hexagonal ReRuB4 in #187, point defect V_B^0 (site 2 of 2), 24-atom supercell, elemental reference states; PET-OMat-S (machine-learned potential); ΔEf: 1.99 eV
rhombohedral HgZnSeTe in #160; PET-MAD-S 1.6+D3(BJ) (machine-learned potential); polycrystalline shear modulus in the Voigt-Reuss-Hill approximation: 17.29 GPa; E_VRH: 46.28 GPa; stiffness matrix element C11: 69.21 GPa; stiffness matrix element C12: 31.68 GPa; stiffness matrix element C13: 35.29 GPa; stiffness matrix element C33: 92.50 GPa
W2S3Se in P3m1, neutral Se-on-W antisite (next to 3 S and 3 Se), 24-atom cell, from the pure elements; r²SCAN+rVV10 (remark: doubtful: it includes the strain energy of another functional's geometry); ΔEf: 6.31 eV
tetragonal indium orthovanadate in #88; PET-MAD-S 1.6 (machine-learned potential); volume per atom: 11.0 Å³/atom [measured: InVO4 (Cmcm): volume 13.53 Å³/atom (diffraction)]
cubic Ta3Cu(1 1 1) surface in #221, 7.0 Å thick layer; PBE; mean density of states in a window of roughly ±0.2 eV centred on EF: 1.031 states/eV per atom
orthorhombic TaRe(1 0 0) surface in #65, 7.9 Å thick layer; PBE; electron work function: 4.04 eV
monoclinic Hg2ZnTe3 in #5, point defect Ag_Hg, substituted fraction x = 1/8; LDA (remark: doubtful: it includes the strain energy of another functional's geometry); ΔE_sub: 0.28 eV
rhombohedral silver tantalate(11-20) surface in #167, 8.2 Å thick layer; PBE0@PBE; calculated Eg^dir: 4.349 eV
Si3C in R-3m, neutral Si vacancy (next to 3 C), 32-atom cell; LDA; mean density of states in a window of roughly ±0.4 eV centred on EF: 0.236 states/eV per atom
orthorhombic Rh2GeSi in #31; PET-OMat-S (machine-learned potential); polycrystalline shear modulus in the Voigt-Reuss-Hill approximation: 77.91 GPa; E_VRH: 203.0 GPa
hexagonal rhodium monoboride(10-10) surface, 8.7 Å thick layer; PBE; mean density of states in a window of roughly ±0.2 eV centred on EF: 0.218 states/eV per atom
orthorhombic Al4PAs2Sb in #25, point defect Sb_P^0, 32-atom host supercell; PBEsol; average outward displacement of the defect's nearest neighbors: 0.208 Å; largest atomic shift in the host crystal: 0.209 Å
orthorhombic Nb3V2CN4 in #38; r2SCAN (remark: doubtful); mean density of states in a window of roughly ±0.4 eV centred on EF: 0.353 states/eV per atom
trigonal MgCdSSe in #156; SCAN (remark: doubtful: it includes the strain energy of another functional's geometry); E_form: -1.14 eV atom⁻¹
rhombohedral Pb2STe in #166; r²SCAN+rVV10; calculated Eg: 0.72 eV
Sn3CGe2 in P3m1, (11-20) surface, 4.1 Å film; LDA; electron affinity: 4.48 eV
orthorhombic Ge3SiO8 in #47; PBE; unit cell dimension a: 2.854 Å; lattice parameter b: 6.236 Å; c: 6.280 Å; volumetric mass density: 5.556 g/cc; average distance from each atom to its closest neighbor: 1.864 Å; average nearest-neighbor distance around Ge (CN = 6): 1.902 Å
trigonal InGa2Bi3 in #156; SCAN; mean density of states in a window of roughly ±0.4 eV centred on EF: 0.160 states/eV per atom
monoclinic MgCd2C3N6(0 1 0) surface in #12, 5.2 Å thick layer; PBEsol; electron affinity: 2.80 eV
NaBa3BiO6 in R-3c; PBE+D3; calculated Eg: 2.29 eV
trigonal In3PSb2 in #156, point defect Sn_In (next to 4 Sb), substituted fraction x = 1/12; r2SCAN; unit cell dimension a: 4.503 Å; c: 11.03 Å; mean dopant–neighbour distance over the 4 closest atoms: 2.843 Å; change in average atomic volume: 1.077 %
PtNiSi in F-43m; PBE; E_form: -0.57 eV atom⁻¹
Ta2CuAl in Pmmm, (110) surface, 4.6 Å film; PBEsol; surface energy σ: 2.20 J m⁻²
quartz (silicon(IV) oxide) in #152, (0001) face, 12.7 Å thick layer; PBEsol; electron affinity: 4.69 eV [measured: SiO2 (phase not stated): electron affinity 0.9 eV]